{"compound": "WPtAg", "space_group": "#107", "method": "r2SCAN", "calculated density [g/cm³]": 16.89, "signed distance to the hull of all other phases (positive above) [meV per atom]": 69, "cohesive energy (E_coh) [eV per atom]": 5.61, "electronic DOS g(E_F) [per eV per atom]": 0.42}
{"compound": "Li2Mg3Ti5O3N5F2", "space_group": "#123", "method": "r2SCAN+rVV10", "net magnetization [μB per atom]": 0.00}
{"compound": "In5Al7S18 (001)", "space_group": "#1", "method": "r2SCAN", "remark": "perhaps lowered by a distortion", "surface energy γ [J m-2]": 0.56}
{"compound": "Mg4TeSe3", "space_group": "#156", "method": "r2SCAN+rVV10", "volume [A^3/atom]": 27.8}
{"compound": "Ta3Co8Ni", "space_group": "P4/mmm", "method": "r2SCAN", "largest local moment [Bohr magnetons]": 0.84, "magnetisation μ_0M [T]": 0.37, "spin polarization ratio at the Fermi energy (absolute value) [%]": 89, "energetic preference for ferromagnetism over the lowest-lying alternative ordering [meV per magnetic atom]": 17.7}
{"compound": "SrTeSe3", "space_group": "#19", "method": "HSE06", "calculated band gap [eV]": 1.16}
{"compound": "SmPt4In (210)", "space_group": "#216", "method": "r2SCAN", "surface energy γ [J m-2]": 1.41}
{"compound": "Li4BrCl3", "space_group": "Pm-3m", "method": "r2SCAN", "bulk elastic modulus [GPa]": 33}
{"compound": "NaGa3Ge (101)", "space_group": "#123", "method": "r2SCAN", "surface energy γ [J m-2]": 0.49}
{"compound": "Ti3Os4Si", "space_group": "#229", "system": "element: Si", "method": "r2SCAN", "specific surface energy of the easiest face in its most favourable termination [J m-2]": 2.55, "top-view Si coverage of the most stable facet [%]": 50}
{"compound": "CaCoAs2O7", "space_group": "#14", "system": "O self-interstitial (O_{i})", "method": "r2SCAN+U", "binding energy for single-O insertion [eV]": -0.54, "volume occupied by a single inserted O atom [Å3]": -9.7, "net cell magnetic moment change ΔM for one added O atom [Bohr magnetons]": 0.00, "abs(ΔV) for one added O atom [Å3]": 9.7}
{"compound": "1T-HfS2", "space_group": "P-3m1", "method": "DD-RSH-CAM with spin-orbit coupling", "calculated band gap [eV]": 2.07, "observed": "band gap = 2.0 eV (1T layered)"}